DFT results

| crystal | symmetry | case | experiment | method | remark | average volume per atom [Å3/atom] |
|---|---|---|---|---|---|---|
| orthorhombic WRuIr2O8 | Pmmm | - | - | SevenNet-l3i5 (machine-learned potential) | - | 11 |
| cubic calcium titanate | - | - | CaTiO3 (Pnma): volume 11.17 Å³/atom (298 K, diffraction) | PET-MAD-S 1.6+D3(BJ) (machine-learned potential) | - | 11 |
| LiPF6 | R-3 | - | - | r2SCAN | - | 11 |
| trigonal CuGaOTe | P3m1 | at 3 GPa | - | MACE-MPA-0 (machine-learned potential) | - | 18 |
| Hf2Ti3N5 | Immm | -0.8% biaxial strain in the (001) plane | - | PBEsol | - | 10 |
| trigonal LaY2N3 | P-3m1 | - | - | MACE-MPA-0 (machine-learned potential) | - | 16 |
| Pb2HfTiO6 | P4/mmm | - | - | PBE | - | 14 |
| vacancy-ordered double perovskite cesium hexachloroplumbate(IV) | Fm-3m | at 3 GPa | Cs2PbCl6 (Fm-3m) at ambient pressure: volume 31.38 Å³/atom (diffraction) | PBE | - | 29 |
| cubic KFe2S6 | Fd-3m | - | - | PBE | not the ground state | 21 |
| monoclinic MoRuSe2Te2 | P2/m | - | - | LDA | - | 21 |
| Ru2NiGe2Si | P3m1 | at 9 GPa | - | PBEsol | - | 12 |
| tetragonal ordered W0.5Mo0.5O3 | P4mm | +2% biaxial strain in the (001) plane | - | r2SCAN | - | 14 |
| orthorhombic ordered Sn0.5Ge0.25Si0.25 | Pmm2 | - | - | PET-OMat-S (machine-learned potential) | - | 29 |
| hexagonal gallium nitride (GaN) | P-6m2 | - | GaN (P63mc): volume 11.52 Å³/atom (diffraction) | GFN1-xTB (tight binding) | - | 12 |
| tetragonal NaBiTe2 | P4/mmm | - | - | PBE | - | 32 |
| tetragonal SrHoNi2O5 | P4/mmm | - | - | PBE+U | - | 12 |
| rock-salt LiCl | Fm-3m | - | volume 17.00 Å³/atom (diffraction) | CHGNet 0.3.0 (machine-learned potential) | - | 17 |
| cubic nickel (Ni) | Im-3m | - | Ni (Fm-3m): volume 10.94 Å³/atom (293 K, diffraction) | PBE | - | 11 |
| SnO | Cmce | started as Cmc21 | SnO (P4/nmm): volume 17.48 Å³/atom (diffraction) | vdW-DF | - | 21 |
| rhombohedral In2SbBi | R3m | +1.6% biaxial strain in the (0001) plane | - | LDA | - | 35 |
| 3C-silver | - | - | volume 16.87 Å³/atom (diffraction) | GFN1-xTB (tight binding) | - | 19 |
| B1 barium sulfide | - | - | volume 32.58 Å³/atom (diffraction) | PBE+D4 | - | 33 |
| orthorhombic SmVP4 | Pbam | - | - | PBE | - | 18 |
| hexagonal ScPbPBr2 | P-6m2 | - | - | r2SCAN+rVV10 | - | 36 |